{"compound": "AuAl5Po8", "space_group": "P-42m, #111", "method": "HSE06", "computed smallest direct band-gap energy E_g,dir [eV]": 0.69}
{"compound": "potassium tantalum oxide (KTaO3)", "space_group": "Ima2, #46", "method": "HSE06", "computed smallest direct band-gap energy E_g,dir [eV]": 5.39, "experiment": "KTaO3 (Pm-3m): smallest direct gap = 4.35 eV (single crystal, spectroscopic ellipsometry)"}